According to r²SCAN, tetragonal Dy9 O5 Sb5 (P4/n) has an ω<sub>p</sub> of 2.30 eV, a root-mean-square Fermi velocity of 4.47 ×10⁵ m/s, a ρ<sub>0λ</sub> product of 45.4 ×10⁻¹⁶ Ω m², a lowest free-carrier plasma energy of 1.09 eV, a maximum plasma energy ħω_p of 2.71 eV and a ρλ product along the best axis of 33.7 ×10⁻¹⁶ Ω m².
At the r²SCAN level, cubic Ir1 Mg2 Ni1 (Fm-3m) shows an ω<sub>p</sub> of 6.13 eV, a root-mean-square Fermi velocity of 7.07 ×10⁵ m/s and a ρ<sub>0λ</sub> product of 9.87 ×10⁻¹⁶ Ω m².
At the r²SCAN level, orthorhombic Hf1 P1 Ti1 (Pnma) shows an ω<sub>p</sub> of 2.87 eV, a root-mean-square Fermi velocity of 2.60 ×10⁵ m/s, a ρ<sub>0λ</sub> product of 17.1 ×10⁻¹⁶ Ω m², a lowest free-carrier plasma energy of 2.31 eV, a maximum plasma energy ħω_p of 3.12 eV and a ρλ product along the best axis of 14.2 ×10⁻¹⁶ Ω m².
At the r²SCAN level, tetragonal Cu4 In2 Sr1 (I4/mcm) shows an ω<sub>p</sub> of 4.44 eV, a root-mean-square Fermi velocity of 5.62 ×10⁵ m/s, a ρ<sub>0λ</sub> product of 15.0 ×10⁻¹⁶ Ω m², a lowest free-carrier plasma energy of 4.20 eV, a maximum plasma energy ħω_p of 4.88 eV and a ρλ product along the best axis of 11.6 ×10⁻¹⁶ Ω m².
According to r²SCAN, Pt9Cu3B5 (P-62m) has an ω<sub>p</sub> of 3.05 eV, a root-mean-square Fermi velocity of 4.75 ×10⁵ m/s, a ρ<sub>0λ</sub> product of 26.6 ×10⁻¹⁶ Ω m², a lowest free-carrier plasma energy of 1.99 eV, a maximum plasma energy ħω_p of 4.48 eV and a ρλ product along the best axis of 12.1 ×10⁻¹⁶ Ω m².
According to r²SCAN, tetragonal Ca2 Ga3 Pt4 Sb1 (P-4m2) has an ω<sub>p</sub> of 4.37 eV, a root-mean-square Fermi velocity of 5.60 ×10⁵ m/s, a ρ<sub>0λ</sub> product of 15.5 ×10⁻¹⁶ Ω m², a lowest free-carrier plasma energy of 2.88 eV, a maximum plasma energy ħω_p of 4.95 eV and a ρλ product along the best axis of 12.0 ×10⁻¹⁶ Ω m².
At the r²SCAN level, La2RhGe3 (Fmmm) shows an ω<sub>p</sub> of 1.60 eV, a root-mean-square Fermi velocity of 2.87 ×10⁵ m/s, a ρ<sub>0λ</sub> product of 63.0 ×10⁻¹⁶ Ω m², a lowest free-carrier plasma energy of 1.58 eV, a maximum plasma energy ħω_p of 1.62 eV and a ρλ product along the best axis of 61.0 ×10⁻¹⁶ Ω m².
At the r²SCAN level, hexagonal Ge2 In3 Ir1 Mg3 (P-62m) shows an ω<sub>p</sub> of 4.85 eV, a root-mean-square Fermi velocity of 7.64 ×10⁵ m/s, a ρ<sub>0λ</sub> product of 16.8 ×10⁻¹⁶ Ω m², a lowest free-carrier plasma energy of 4.21 eV, a maximum plasma energy ħω_p of 5.92 eV and a ρλ product along the best axis of 12.0 ×10⁻¹⁶ Ω m².
According to r²SCAN, tetragonal Ga3 Ni1 Y1 (I-4m2) has an ω<sub>p</sub> of 4.89 eV, a root-mean-square Fermi velocity of 5.91 ×10⁵ m/s, a ρ<sub>0λ</sub> product of 12.7 ×10⁻¹⁶ Ω m², a lowest free-carrier plasma energy of 4.71 eV, a maximum plasma energy ħω_p of 5.24 eV and a ρλ product along the best axis of 10.7 ×10⁻¹⁶ Ω m².
At the r2SCAN+rVV10 level, monoclinic Li1 Rb3 Se6 U2 (C2/m) shows an ω<sub>p</sub> of 0.38 eV, a root-mean-square Fermi velocity of 1.06 ×10⁵ m/s, a ρ<sub>0λ</sub> product of 393 ×10⁻¹⁶ Ω m², a lowest free-carrier plasma energy of 0.05 eV, a maximum plasma energy ħω_p of 0.54 eV and a ρλ product along the best axis of 197 ×10⁻¹⁶ Ω m².
According to r²SCAN, cubic monostrontium ruthenate (Pm-3m) has an ω<sub>p</sub> of 4.13 eV, a root-mean-square Fermi velocity of 5.85 ×10⁵ m/s, a ρ<sub>0λ</sub> product of 16.8 ×10⁻¹⁶ Ω m² and a transport spin polarization P<sub>t</sub> of -60 %. In experiments on SrRuO3 (Pnma), the plasma energy is 3.41 eV (film, Drude-Lorentz fit to ellipsometry).
According to r²SCAN, tetragonal Al5 Fe1 La1 (P4/mmm) has an ω<sub>p</sub> of 2.65 eV, a root-mean-square Fermi velocity of 4.35 ×10⁵ m/s, a ρ<sub>0λ</sub> product of 32.5 ×10⁻¹⁶ Ω m², a lowest free-carrier plasma energy of 2.59 eV, a maximum plasma energy ħω_p of 2.77 eV and a ρλ product along the best axis of 28.9 ×10⁻¹⁶ Ω m².